Relaxed structures from a DFT study of interstitial Mo in GeO2 (P42/mnm)

They can include metastable forms and reference structures, such as a clean host or a free molecule. Learned potentials proposed many of the starting structures, and made any amorphous part.

A periodic cell (Ge78MoO156, charge +4, atomic moments summing to 1.8 μB), relaxed in r2SCAN with forces of up to 0.17 eV/Å left:
235
Lattice="0 13.235 2.8701 -13.235 0 2.8701 8.8233 4.4117 11.4803" pbc="T T T"
O -5.237 0.878 1.413
O -0.893 5.298 1.444
O -0.858 0.965 1.547
Ge -2.236 2.397 1.516
O 1.349 1.391 2.823
O -7.469 1.403 2.86
O -3.065 1.392 2.86
O -5.75 3.068 2.864
O -1.35 3.14 2.914
Ge -4.432 4.429 2.889
Ge -0.001 4.491 2.903
O -3.083 5.751 2.872
O 1.354 5.788 2.881
O -5.748 7.462 2.869
O -1.373 7.46 2.875
Ge -4.436 8.792 2.868
Ge -0.023 8.756 2.874
O -3.089 10.13 2.871
O -1.347 11.749 2.872
O -9.873 0.759 4.183
Ge -6.598 2.237 4.32
Ge -2.209 2.212 4.329
Ge 2.193 2.207 4.315
Ge -11.019 2.444 4.349
O -7.943 3.578 4.306
O -3.563 3.551 4.305
O 0.865 3.571 4.3
O -12.39 3.669 4.324
O -9.672 5.277 4.316
O -5.276 5.256 4.322
O -0.856 5.296 4.334
Ge -11.01 6.624 4.309
Ge -6.585 6.604 4.314
Ge -2.226 6.603 4.318
Ge 2.226 6.608 4.325
O -7.918 7.936 4.295
O -3.553 7.958 4.308
O 0.862 7.95 4.318
O -9.626 9.588 4.311
O -5.263 9.663 4.316
O -0.858 9.653 4.309
Ge -2.249 10.908 4.346
Ge -6.611 10.969 4.317
O -3.52 12.375 4.286
O 0.94 12.302 4.375
O -7.541 1.358 5.698
O -1.344 3.065 5.744
O 3.077 3.055 5.738
O -7.455 5.768 5.748
O -10.149 7.464 5.749
O -5.741 7.457 5.749
O -1.368 7.462 5.75
Ge -8.751 8.729 5.747
O -11.89 10.103 5.741
O -10.154 11.723 5.74
O -5.776 11.898 5.724
O -1.338 11.88 5.702
Mo -11.543 13.151 5.742
Ge -8.644 13.274 5.737
Ge -4.4 13.251 5.737
O -10.121 3.083 5.774
O -5.757 3.052 5.753
Ge -8.777 4.447 5.754
Ge -4.399 4.397 5.752
Ge 0.009 4.408 5.756
O -3.071 5.748 5.751
O 1.358 5.75 5.752
O 3.076 7.465 5.758
Ge -4.413 8.782 5.753
Ge -0.024 8.765 5.761
O 1.335 10.102 5.787
O -7.485 10.159 5.752
O -3.083 10.152 5.774
Ge 0.018 13.231 5.777
Ge -6.638 2.191 7.17
O -3.545 3.541 7.179
O -7.948 3.56 7.182
O 0.868 3.552 7.184
O 5.291 3.563 7.196
O -5.261 5.248 7.181
O -9.664 5.273 7.186
O -0.855 5.262 7.189
O 3.563 5.261 7.19
Ge -6.579 6.59 7.191
Ge -2.205 6.598 7.189
Ge 2.207 6.604 7.189
O -7.917 7.928 7.196
O 0.844 7.933 7.195
O -3.545 7.951 7.186
O -9.63 9.585 7.176
O -5.263 9.664 7.173
O -0.864 9.673 7.173
O 3.55 9.665 7.162
Ge -10.98 10.774 7.248
Ge -6.582 10.999 7.177
Ge -2.191 11.037 7.182
Ge 2.211 11.016 7.193
O -7.975 12.379 7.173
O -3.545 12.39 7.154
O 0.878 12.384 7.172
O -5.281 14.097 7.16
O -0.853 14.102 7.167
O -5.75 3.05 8.609
O -1.34 3.051 8.61
O 3.076 3.063 8.631
Ge -8.817 4.405 8.62
Ge -4.406 4.389 8.606
Ge -0.001 4.399 8.617
Ge 4.42 4.416 8.62
O -7.461 5.745 8.619
O -3.071 5.743 8.623
O 1.352 5.736 8.633
O 5.765 5.792 8.628
O -5.736 7.464 8.62
O -1.349 7.458 8.624
O 3.065 7.46 8.623
Ge -8.779 8.773 8.634
Ge -4.39 8.821 8.61
Ge -0.011 8.817 8.613
Ge 4.376 8.836 8.597
O -7.483 10.171 8.601
O -3.059 10.184 8.604
O 1.339 10.172 8.607
O -10.152 11.812 8.594
O -5.769 11.895 8.592
O -1.338 11.903 8.597
O 3.065 11.888 8.602
Ge -8.854 13.202 8.611
Ge -4.418 13.237 8.601
Ge 0.002 13.249 8.614
Ge 4.401 13.245 8.6
O -3.069 14.581 8.607
O 1.34 14.593 8.607
Ge -6.604 6.604 10.031
Ge -2.221 6.608 10.041
Ge 6.587 6.807 9.965
O 0.86 7.973 10.047
O -5.268 9.711 10.016
O -0.855 9.696 10.038
O 3.527 9.696 10.027
Ge -6.631 11.037 10.034
Ge -2.202 11.049 10.033
Ge 2.187 11.05 10.031
O -7.975 12.384 10.034
O -3.561 12.383 10.031
O 0.859 12.388 10.037
O 5.25 12.381 10.033
O -9.719 14.072 10.016
O -5.295 14.086 10.029
O -0.861 14.097 10.039
O 3.536 14.092 10.036
Ge -2.205 15.434 10.043
Ge 2.213 15.452 10.047
O -3.53 3.539 10.051
O 0.857 3.542 10.057
O -0.885 5.239 10.073
O -5.258 5.256 10.053
O 3.587 5.281 10.082
Ge 2.176 6.617 10.051
O -7.952 7.951 10.068
O -3.542 7.981 10.058
O 5.22 7.985 10.068
Ge -4.39 4.392 11.446
O -5.748 7.538 11.44
O -1.298 7.488 11.449
Ge -4.415 8.907 11.449
O 5.735 14.564 11.444
Ge 4.314 4.32 11.485
Ge -0.032 4.366 11.474
Ge 7.56 4.655 11.481
O 5.968 5.646 11.483
O -3.061 5.792 11.53
O 1.305 5.755 11.517
O 3.057 7.485 11.466
O 7.477 7.508 11.48
Ge 0.029 8.87 11.468
Ge 4.353 8.891 11.474
O -7.492 10.164 11.47
O -3.058 10.2 11.466
O 1.359 10.186 11.474
O 5.731 10.175 11.474
O -5.78 11.893 11.467
O -1.342 11.9 11.469
O 3.067 11.88 11.47
O 7.446 11.879 11.476
Ge -4.426 13.233 11.465
Ge -0.004 13.24 11.467
Ge 4.378 13.223 11.465
O -7.497 14.592 11.474
O -3.07 14.573 11.472
O 1.344 14.581 11.469
O -5.265 5.37 12.806
Ge 2.215 6.664 12.896
Ge -2.198 6.855 12.873
O 0.871 7.993 12.909
O 5.215 7.983 12.888
O -3.565 8.081 12.896
O -5.307 9.711 12.903
O -0.855 9.695 12.906
O 3.531 9.689 12.927
Ge -6.656 11.049 12.898
Ge 2.209 11.045 12.907
Ge 6.577 11.037 12.913
Ge -2.197 11.05 12.902
O -3.575 12.356 12.897
O 0.878 12.373 12.893
O 5.259 12.382 12.905
O -5.283 14.085 12.912
O -0.845 14.074 12.914
O 3.546 14.087 12.914
O 7.962 14.065 12.915
Ge 6.569 15.321 12.873
Ge -6.609 15.446 12.902
Ge -2.191 15.411 12.889
Ge 2.185 15.414 12.903
O 5.31 16.787 12.944
O -1.044 5.165 13.032
O -1.283 7.547 14.35
Ge -4.431 8.928 14.348
Ge 0.05 8.884 14.35
O -3.059 10.202 14.348
O 1.365 10.194 14.349
O -1.331 11.883 14.345
Ge -4.443 13.183 14.33
Ge 0.038 13.188 14.326
O -3.07 14.504 14.302
O -3.157 6.138 14.351
O 1.341 14.564 14.357
O -1.326 16.213 14.362
O -5.747 16.282 14.388
O 3.032 16.258 14.359
Ge -2.158 15.185 15.713
O -3.467 16.706 15.718
O -3.553 12.365 15.779
O 0.848 16.781 15.782

A periodic cell (Ge78MoO156, charge +2, atomic moments summing to 1.9 μB), relaxed in r2SCAN with forces of up to 0.15 eV/Å left:
235
Lattice="0 13.235 2.8701 -13.235 0 2.8701 8.8233 4.4117 11.4803" pbc="T T T"
O -5.271 0.856 1.428
O -0.879 0.852 1.449
Ge -2.232 2.239 1.439
O -0.901 5.289 1.443
O -7.403 1.418 2.868
O -3.069 1.359 2.867
O 1.293 1.438 2.877
O -5.736 3.087 2.869
O -1.35 3.069 2.869
Ge -4.404 4.417 2.872
Ge -0.035 4.449 2.894
O -7.452 5.761 2.865
O -3.084 5.757 2.87
O 1.335 5.763 2.878
O -1.377 7.443 2.87
O -5.74 7.465 2.865
Ge -0.062 8.75 2.87
O -3.079 10.159 2.871
O -1.356 11.821 2.873
O 0.993 12.462 4.205
Ge -2.207 2.207 4.31
Ge 2.184 2.23 4.336
Ge -6.575 2.258 4.334
O -12.416 3.644 4.313
O -7.959 3.561 4.311
O -3.548 3.552 4.309
O 0.838 3.572 4.315
O -9.67 5.276 4.312
O -5.26 5.258 4.314
O -0.883 5.273 4.324
Ge -11.032 6.606 4.303
Ge -6.58 6.6 4.308
Ge -2.228 6.597 4.313
Ge 2.206 6.601 4.317
O -7.919 7.93 4.298
O 0.846 7.942 4.318
O -3.542 7.956 4.299
O -9.678 9.527 4.275
O -5.248 9.649 4.317
O -0.891 9.641 4.313
Ge -6.564 10.956 4.281
Ge -2.227 10.988 4.323
O -3.546 12.37 4.31
O -9.79 0.994 4.437
Ge -11.053 2.428 4.38
O -7.491 1.369 5.731
O -1.349 3.059 5.746
O 1.342 5.746 5.749
O -7.446 5.755 5.746
O -10.164 7.445 5.742
O -5.73 7.455 5.747
O -1.365 7.453 5.744
Ge -8.777 8.743 5.74
Ge -4.384 8.782 5.745
Ge -0.037 8.776 5.75
O -11.986 10.079 5.739
O -7.491 10.171 5.739
O -10.068 11.405 5.739
O -5.801 11.9 5.737
O -1.297 11.873 5.709
Ge -8.327 13.133 5.739
Ge -4.403 13.244 5.739
Mo -10.663 13.269 5.741
Ge 0.027 13.267 5.748
O -5.742 3.07 5.766
O 3.065 3.072 5.756
O -10.188 3.161 5.81
Ge -8.793 4.446 5.759
Ge -4.393 4.406 5.752
Ge -0.007 4.408 5.754
O -3.074 5.753 5.751
O 3.069 7.446 5.759
O -3.07 10.169 5.756
O 1.297 10.151 5.767
Ge -6.623 2.199 7.187
O -3.54 3.547 7.187
O 0.856 3.549 7.183
O -7.952 3.558 7.188
O 5.29 3.554 7.19
O -9.656 5.292 7.195
O -5.257 5.253 7.187
O -0.866 5.261 7.183
O 3.558 5.26 7.188
Ge -6.583 6.594 7.19
Ge -2.204 6.603 7.184
Ge 2.202 6.6 7.181
O -7.92 7.931 7.184
O 0.85 7.949 7.179
O -3.538 7.956 7.184
O -9.681 9.528 7.203
O -5.253 9.651 7.164
O -0.868 9.671 7.173
O 3.55 9.666 7.159
Ge -11.033 10.769 7.204
Ge -6.566 10.961 7.197
Ge -2.188 11.036 7.172
Ge 2.223 11.033 7.172
O -3.546 12.379 7.16
O 0.889 12.4 7.155
O -5.277 14.091 7.176
O -0.867 14.087 7.171
O -7.869 12.365 7.287
O -5.74 3.051 8.62
O -1.338 3.051 8.615
O 3.066 3.061 8.62
Ge -8.812 4.413 8.624
Ge -4.402 4.397 8.62
Ge -0.001 4.402 8.609
Ge 4.416 4.407 8.618
O -7.458 5.75 8.625
O 1.341 5.747 8.617
O -3.075 5.757 8.612
O 5.764 5.757 8.62
O -5.74 7.466 8.622
O -1.347 7.474 8.607
O 3.062 7.466 8.61
Ge -8.792 8.758 8.634
Ge -4.397 8.82 8.613
Ge 0.005 8.826 8.606
Ge 4.394 8.825 8.606
O -7.475 10.145 8.611
O -3.065 10.183 8.602
O 1.35 10.18 8.592
O -10.173 11.838 8.552
O -5.724 11.855 8.615
O -1.339 11.896 8.596
O 3.072 11.893 8.599
Ge -4.407 13.23 8.608
Ge 0 13.24 8.606
Ge -8.858 13.261 8.636
Ge 4.406 13.251 8.614
O -3.069 14.581 8.608
O 1.333 14.594 8.621
O -0.888 5.262 10.034
Ge -2.222 6.631 10.024
Ge 2.198 6.61 10.038
Ge 6.591 6.647 10.042
O -3.558 7.985 10.044
O 0.867 7.973 10.038
O 5.265 7.979 10.042
O -5.288 9.687 10.029
O -0.837 9.714 10.026
O 3.543 9.687 10.033
Ge -6.632 11.039 10.039
Ge -2.202 11.037 10.035
Ge 2.205 11.038 10.03
O -7.982 12.391 10.039
O -3.543 12.386 10.042
O 0.862 12.38 10.034
O 5.26 12.388 10.04
O -5.278 14.088 10.039
O -0.864 14.089 10.042
O 3.542 14.097 10.045
Ge -2.207 15.43 10.047
O 0.848 3.55 10.053
O -3.517 3.563 10.07
O -5.269 5.248 10.054
O 3.554 5.261 10.055
Ge -6.601 6.604 10.054
O -7.953 7.946 10.069
O -9.714 14.101 10.057
Ge 2.203 15.446 10.056
O -1.36 7.566 11.414
Ge -4.379 4.433 11.478
Ge -0.033 4.426 11.453
Ge 4.414 4.399 11.479
O -3.116 5.843 11.478
O 1.335 5.775 11.489
O 5.775 5.754 11.483
O -5.749 7.472 11.486
O 3.078 7.484 11.456
O 7.482 7.478 11.479
Ge 4.405 8.844 11.468
Ge -4.445 8.866 11.457
Ge 0.025 8.861 11.462
O -7.499 10.18 11.465
O -3.07 10.181 11.464
O 1.365 10.177 11.47
O 5.737 10.177 11.466
O -5.775 11.894 11.468
O -1.347 11.89 11.474
O 3.071 11.885 11.467
O 7.449 11.871 11.472
Ge -4.415 13.233 11.474
Ge -0.004 13.232 11.469
Ge 4.397 13.238 11.473
O -7.483 14.59 11.486
O -3.068 14.583 11.489
O 1.341 14.581 11.484
O 5.751 14.586 11.466
O -0.965 5.4 12.782
Ge -2.229 6.837 12.844
O -5.286 5.26 12.905
Ge 2.246 6.67 12.886
O 0.864 7.973 12.906
O 5.265 7.977 12.904
O -3.588 8.057 12.906
O -5.311 9.705 12.899
O -0.85 9.689 12.903
O 3.554 9.68 12.91
Ge -6.65 11.044 12.896
Ge -2.211 11.027 12.903
Ge 2.228 11.026 12.904
Ge 6.579 11.025 12.906
O -3.567 12.362 12.907
O 0.874 12.355 12.889
O 5.269 12.379 12.903
O -5.285 14.079 12.911
O -0.854 14.072 12.923
O 3.552 14.083 12.912
O 7.931 14.052 12.909
Ge -6.601 15.447 12.921
Ge -2.186 15.432 12.912
Ge 2.203 15.434 12.914
Ge 6.596 15.401 12.9
O 5.294 16.788 12.918
Ge -4.468 8.889 14.346
Ge 0.029 8.857 14.348
O -3.078 10.176 14.344
O -1.339 11.854 14.336
Ge -4.455 13.188 14.338
Ge 0.033 13.169 14.323
Ge 4.414 13.219 14.339
O 1.359 14.545 14.345
O -3.112 14.554 14.32
O 3.105 16.256 14.34
O -3.138 5.971 14.352
O -1.348 7.547 14.351
O -1.347 16.24 14.405
O -5.701 16.277 14.384
Ge 8.614 17.625 14.353
O 0.956 16.772 15.672
O -3.568 12.353 15.773
Ge -2.209 15.179 15.753
O -3.416 16.869 15.888

A periodic cell (Ge78MoO156, charge +6), relaxed in r2SCAN:
235
Lattice="0 13.235 2.8701 -13.235 0 2.8701 8.8233 4.4117 11.4803" pbc="T T T"
O -0.86 0.855 1.442
Ge -2.222 2.283 1.419
O -5.412 0.754 1.538
O -0.923 5.307 1.458
O 1.351 1.422 2.821
O -3.044 1.414 2.861
O -7.566 1.545 2.868
O -5.728 3.103 2.869
O -1.34 3.08 2.862
Ge -4.388 4.459 2.874
Ge -0.053 4.47 2.908
O -3.076 5.782 2.876
O 1.319 5.768 2.873
O -5.742 7.478 2.869
O -1.361 7.46 2.876
Ge -0.046 8.766 2.871
O -3.072 10.156 2.877
O -1.349 11.8 2.878
Ge -6.601 10.809 4.232
O 1.072 12.486 4.165
O -9.763 0.847 4.294
Ge 2.215 2.213 4.327
Ge -2.188 2.25 4.323
Ge -6.608 2.377 4.335
O -7.983 3.618 4.299
O -3.546 3.57 4.303
O 0.857 3.561 4.293
O -12.474 3.661 4.284
O -9.722 5.267 4.31
O -5.271 5.263 4.318
O -0.878 5.269 4.34
Ge -11.064 6.623 4.302
Ge -6.582 6.619 4.311
Ge -2.208 6.605 4.32
Ge 2.195 6.596 4.319
O -7.946 7.945 4.291
O -3.525 7.954 4.303
O 0.872 7.972 4.309
O -9.672 9.607 4.307
O -5.228 9.626 4.323
O -0.848 9.657 4.315
Ge -2.208 10.955 4.325
O -3.532 12.372 4.299
Ge -11.125 2.529 4.394
O -7.507 1.378 5.675
O 3.083 3.058 5.737
O -7.462 5.782 5.745
O -10.179 7.445 5.741
O 3.054 7.453 5.75
Ge -8.805 8.716 5.744
O -11.906 10.147 5.741
O -7.475 10.111 5.742
O -10.029 11.673 5.744
O -5.768 11.822 5.739
O -1.297 11.881 5.702
Ge -7.042 13.115 5.744
Ge -4.208 13.279 5.734
Mo -10.53 13.361 5.738
O -10.138 3.11 5.769
O -5.729 3.064 5.761
O -1.343 3.059 5.753
Ge -4.377 4.431 5.754
Ge 0.016 4.398 5.757
Ge -8.796 4.484 5.765
O 1.341 5.749 5.75
O -3.059 5.762 5.755
O -5.738 7.464 5.753
O -1.347 7.453 5.75
Ge -4.359 8.748 5.753
Ge -0.023 8.761 5.76
O -3.066 10.169 5.761
O 1.292 10.167 5.792
Ge 0.011 13.282 5.755
O 0.898 12.419 7.135
O -5.42 13.992 7.06
Ge -6.627 2.208 7.183
O 0.869 3.544 7.183
O -7.95 3.566 7.169
O -3.54 3.552 7.183
O 5.297 3.559 7.19
O -9.677 5.279 7.193
O -5.255 5.261 7.187
O -0.85 5.252 7.188
O 3.555 5.255 7.188
Ge -6.584 6.599 7.199
Ge -2.178 6.587 7.193
Ge 2.204 6.593 7.19
O -7.942 7.94 7.196
O -3.513 7.937 7.195
O 0.864 7.947 7.188
O -9.671 9.605 7.174
O -5.227 9.619 7.173
O -0.858 9.655 7.178
O 3.532 9.666 7.164
Ge -6.596 10.808 7.25
Ge -2.16 11.005 7.18
Ge 2.226 11.041 7.191
O -7.855 12.348 7.163
O -3.533 12.381 7.166
O -0.86 14.11 7.163
Ge -11.055 10.794 7.252
O -10.134 11.845 8.541
O -5.736 3.055 8.614
O -1.337 3.053 8.609
Ge -8.807 4.41 8.625
Ge -4.399 4.402 8.618
Ge 0.002 4.394 8.613
Ge 4.411 4.401 8.618
O -3.047 5.741 8.63
O 1.337 5.741 8.632
O 5.758 5.747 8.63
O -7.462 5.751 8.624
O -5.74 7.468 8.629
O -1.32 7.453 8.626
O 3.061 7.456 8.622
Ge -8.829 8.747 8.642
Ge -4.362 8.782 8.627
Ge 0.019 8.821 8.616
Ge 4.386 8.826 8.613
O -3.065 10.177 8.603
O 1.343 10.194 8.603
O -5.745 11.822 8.592
O -1.336 11.893 8.591
O 3.075 11.906 8.595
Ge -8.749 13.183 8.626
Ge -4.433 13.205 8.604
Ge 0 13.244 8.604
Ge 4.405 13.263 8.601
O -3.116 14.592 8.568
O 1.349 14.585 8.597
O -7.513 10.127 8.651
O 0.892 3.523 10.044
Ge -2.183 6.601 10.033
Ge 2.192 6.609 10.043
Ge 6.557 6.646 10.045
O -5.286 9.671 10.014
O -0.858 9.696 10.03
O 3.534 9.693 10.037
Ge -2.212 11.039 10.035
Ge 2.204 11.053 10.035
O -7.94 12.376 10.043
O -3.558 12.388 10.031
O 0.855 12.387 10.029
O 5.258 12.402 10.029
O -9.683 14.076 9.989
O -5.309 14.075 10.008
O -0.878 14.091 10.029
O 3.546 14.104 10.031
Ge -2.224 15.425 10.036
Ge 2.207 15.441 10.041
O -3.506 3.584 10.087
O -0.852 5.225 10.097
O 3.527 5.24 10.078
O -5.256 5.271 10.057
Ge -6.617 6.612 10.057
O -7.972 7.941 10.074
O -3.536 7.959 10.079
O 0.871 7.976 10.063
O 5.252 7.983 10.052
Ge -6.612 11.019 10.063
Ge 0.081 4.342 11.458
Ge -4.406 4.448 11.47
Ge 4.382 4.366 11.478
O -3.055 5.819 11.536
O 1.319 5.777 11.544
O 5.734 5.755 11.514
O -5.759 7.466 11.497
O -1.303 7.508 11.455
O 3.089 7.474 11.462
O 7.473 7.483 11.465
Ge -4.474 8.872 11.45
Ge 0.021 8.902 11.459
Ge 4.409 8.874 11.471
O -7.502 10.178 11.471
O -3.089 10.177 11.467
O 1.355 10.197 11.477
O 5.738 10.195 11.472
O -5.767 11.893 11.47
O -1.361 11.889 11.47
O 3.069 11.9 11.467
O 7.451 11.883 11.474
Ge -4.426 13.243 11.465
Ge -0.013 13.236 11.462
Ge 4.397 13.245 11.461
O -7.488 14.599 11.469
O -3.088 14.597 11.475
O 1.343 14.573 11.469
O 5.758 14.588 11.462
O 3.08 16.286 11.478
Ge -2.3 6.939 12.827
O -0.933 5.25 12.926
O -5.271 5.257 12.921
Ge 2.211 6.788 12.886
O 0.838 8.029 12.921
O 5.26 7.997 12.908
O -3.645 8.072 12.935
O -5.337 9.723 12.885
O -0.903 9.682 12.909
O 3.539 9.688 12.915
Ge -6.669 11.066 12.898
Ge -2.244 11.051 12.896
Ge 2.222 11.055 12.904
Ge 6.576 11.055 12.911
O -3.576 12.384 12.904
O 0.849 12.359 12.889
O 5.272 12.391 12.896
O -5.294 14.089 12.901
O -0.876 14.077 12.916
O 3.563 14.079 12.915
O 7.959 14.082 12.918
Ge -2.188 15.443 12.891
Ge 2.23 15.405 12.883
Ge 6.587 15.398 12.897
Ge -6.603 15.454 12.915
O 5.285 16.783 12.93
Ge 0.011 8.93 14.349
Ge -4.532 8.956 14.345
O -3.109 10.195 14.344
O 1.357 10.206 14.349
O -1.365 11.867 14.344
Ge -4.472 13.203 14.33
Ge -0.01 13.165 14.317
Ge 4.434 13.204 14.337
O 1.322 14.527 14.305
O -3.124 14.578 14.296
O -3.118 5.839 14.352
O -1.372 7.484 14.35
O -1.308 16.247 14.417
O 3.082 16.22 14.361
O -5.693 16.286 14.395
Ge 8.604 17.588 14.356
Ge -2.236 15.205 15.707
O -3.555 12.398 15.776
O 0.973 16.756 15.798
O -3.331 16.895 15.937

A periodic cell (Ge78MoO156, charge +3, atomic moments summing to 0.9 μB), relaxed in r2SCAN with forces of up to 0.14 eV/Å left:
235
Lattice="0 13.235 2.8701 -13.235 0 2.8701 8.8233 4.4117 11.4803" pbc="T T T"
O -5.277 0.86 1.428
O -0.864 0.858 1.445
Ge -2.233 2.248 1.438
O -0.909 5.302 1.448
O -7.413 1.432 2.868
O -3.065 1.363 2.865
O 1.29 1.449 2.875
O -5.737 3.093 2.868
O -1.351 3.076 2.868
Ge -4.403 4.428 2.872
Ge -0.045 4.462 2.898
O -3.085 5.765 2.871
O 1.331 5.77 2.877
O -5.74 7.474 2.867
O -1.377 7.452 2.872
Ge -0.06 8.757 2.871
O -3.074 10.165 2.872
O -1.346 11.825 2.874
O 1.04 12.483 4.183
Ge -2.209 2.216 4.311
Ge 2.185 2.236 4.339
Ge -6.568 2.272 4.335
O -7.962 3.564 4.308
O -3.551 3.557 4.308
O 0.842 3.58 4.31
O -12.436 3.661 4.306
O -9.678 5.275 4.311
O -5.263 5.263 4.315
O -0.884 5.28 4.328
Ge -11.036 6.614 4.303
Ge -6.58 6.608 4.308
Ge -2.227 6.602 4.314
Ge 2.205 6.606 4.316
O -7.924 7.941 4.298
O -3.538 7.959 4.298
O 0.849 7.952 4.317
O -9.676 9.558 4.283
O -5.236 9.651 4.322
O -0.883 9.651 4.313
Ge -6.549 10.937 4.273
Ge -2.224 10.992 4.322
O -3.551 12.372 4.312
O -9.849 0.947 4.417
Ge -11.091 2.463 4.385
O -7.505 1.372 5.72
O -1.349 3.065 5.744
O -7.449 5.765 5.744
O 1.342 5.752 5.749
O -10.166 7.453 5.742
O -5.731 7.464 5.747
O -1.364 7.459 5.745
Ge -8.781 8.746 5.741
Ge -4.372 8.777 5.746
O -11.97 10.09 5.739
O -7.494 10.182 5.739
O -10.101 11.475 5.738
O -5.834 11.925 5.737
O -1.291 11.881 5.705
Ge -8.209 13.089 5.739
Mo -10.579 13.318 5.74
Ge -4.398 13.254 5.738
O -10.176 3.144 5.798
O -5.746 3.074 5.769
O 3.068 3.074 5.753
Ge -4.393 4.414 5.752
Ge -0.004 4.411 5.753
Ge -8.79 4.454 5.758
O -3.073 5.759 5.752
O 3.067 7.456 5.754
Ge -0.039 8.779 5.752
O -3.064 10.172 5.756
O 1.292 10.162 5.775
Ge 0.019 13.281 5.755
Ge -6.626 2.204 7.188
O -7.954 3.562 7.184
O -3.541 3.552 7.186
O 0.858 3.553 7.179
O 5.293 3.562 7.19
O -9.662 5.291 7.191
O -5.258 5.261 7.186
O -0.864 5.265 7.181
O 3.558 5.267 7.186
Ge -6.583 6.602 7.19
Ge -2.2 6.604 7.185
Ge 2.202 6.607 7.181
O -7.924 7.942 7.184
O -3.532 7.956 7.187
O 0.851 7.955 7.18
O -9.678 9.559 7.194
O -5.241 9.651 7.161
O -0.869 9.675 7.175
O 3.547 9.674 7.158
Ge -11.047 10.777 7.216
Ge -6.551 10.941 7.205
Ge -2.186 11.04 7.174
Ge 2.222 11.041 7.179
O -3.551 12.38 7.156
O 0.89 12.411 7.151
O -5.282 14.095 7.174
O -0.869 14.096 7.174
O -7.872 12.347 7.308
O -5.74 3.057 8.619
O -1.339 3.06 8.613
O 3.07 3.065 8.617
Ge -8.811 4.419 8.623
Ge -4.404 4.403 8.617
Ge -0.001 4.407 8.601
Ge 4.416 4.413 8.617
O -7.46 5.758 8.622
O -3.071 5.759 8.614
O 1.338 5.752 8.617
O 5.767 5.762 8.622
O -5.74 7.475 8.622
O -1.342 7.475 8.61
O 3.06 7.471 8.611
Ge -8.797 8.767 8.633
Ge -4.388 8.819 8.615
Ge 0.005 8.832 8.608
Ge 4.392 8.831 8.607
O -7.472 10.145 8.615
O -3.064 10.187 8.603
O 1.347 10.188 8.596
O -10.168 11.847 8.553
O -5.724 11.856 8.614
O -1.339 11.901 8.596
O 3.071 11.902 8.601
Ge -4.407 13.234 8.608
Ge -0.001 13.246 8.609
Ge 4.404 13.259 8.621
O -3.071 14.586 8.606
O 1.336 14.597 8.618
Ge -8.836 13.244 8.659
O 0.857 3.547 10.039
O -5.271 5.258 10.049
O -0.886 5.26 10.043
Ge -2.219 6.634 10.022
Ge 2.195 6.614 10.036
Ge 6.588 6.654 10.041
O 0.865 7.976 10.042
O 5.261 7.983 10.044
O -5.286 9.691 10.024
O -0.843 9.712 10.031
O 3.541 9.694 10.034
Ge -6.626 11.038 10.044
Ge -2.203 11.042 10.037
Ge 2.204 11.046 10.033
O -3.545 12.392 10.043
O 0.86 12.386 10.035
O 5.258 12.396 10.042
O -9.714 14.101 10.047
O -5.286 14.091 10.035
O -0.864 14.096 10.042
O 3.542 14.105 10.046
Ge -2.208 15.436 10.045
O -3.515 3.576 10.074
O 3.549 5.264 10.057
Ge -6.606 6.613 10.052
O -7.958 7.952 10.068
O -3.553 7.99 10.051
O -7.974 12.39 10.053
Ge 2.203 15.451 10.055
Ge -0.009 4.408 11.429
O -1.347 7.548 11.427
Ge -4.388 4.448 11.471
Ge 4.415 4.404 11.478
O 1.321 5.778 11.5
O 5.778 5.756 11.484
O -3.118 5.854 11.481
O -5.751 7.479 11.486
O 3.074 7.489 11.452
O 7.479 7.487 11.478
Ge -4.454 8.878 11.454
Ge 0.027 8.869 11.464
Ge 4.404 8.853 11.468
O -7.5 10.184 11.466
O -3.073 10.185 11.467
O 1.363 10.184 11.474
O 5.735 10.185 11.468
O -5.774 11.899 11.47
O -1.349 11.894 11.475
O 3.07 11.894 11.469
O 7.447 11.879 11.473
Ge -4.418 13.24 11.473
Ge -0.005 13.238 11.47
Ge 4.397 13.246 11.473
O -7.487 14.597 11.484
O -3.072 14.592 11.486
O 1.344 14.583 11.482
O 5.755 14.593 11.466
O -1.023 5.353 12.802
Ge -2.267 6.873 12.839
O -5.272 5.266 12.909
Ge 2.253 6.685 12.885
O 0.86 7.976 12.91
O 5.26 7.983 12.903
O -3.609 8.073 12.913
O -5.319 9.718 12.895
O -0.858 9.688 12.906
O 3.55 9.686 12.911
Ge -2.215 11.037 12.903
Ge 2.227 11.037 12.906
Ge 6.574 11.036 12.907
Ge -6.657 11.054 12.896
O -3.569 12.372 12.907
O 0.869 12.362 12.891
O 5.269 12.387 12.903
O -5.288 14.086 12.91
O -0.856 14.082 12.923
O 3.557 14.088 12.913
O 7.938 14.063 12.911
Ge -2.188 15.439 12.904
Ge 2.213 15.43 12.907
Ge 6.597 15.408 12.901
Ge -6.601 15.454 12.919
O 5.296 16.795 12.918
Ge -4.49 8.918 14.347
Ge 0.029 8.867 14.348
O -3.084 10.185 14.345
O 1.368 10.182 14.347
O -1.342 11.864 14.34
Ge -4.46 13.194 14.336
Ge 0.029 13.179 14.324
Ge 4.421 13.222 14.339
O 1.364 14.544 14.34
O -3.119 14.566 14.313
O 3.107 16.257 14.339
O -3.117 5.952 14.352
O -1.351 7.535 14.351
O -1.343 16.249 14.403
O -5.693 16.285 14.388
Ge 8.627 17.623 14.352
Ge -2.224 15.187 15.742
O 0.954 16.753 15.651
O -3.567 12.366 15.774
O -3.369 16.89 15.909
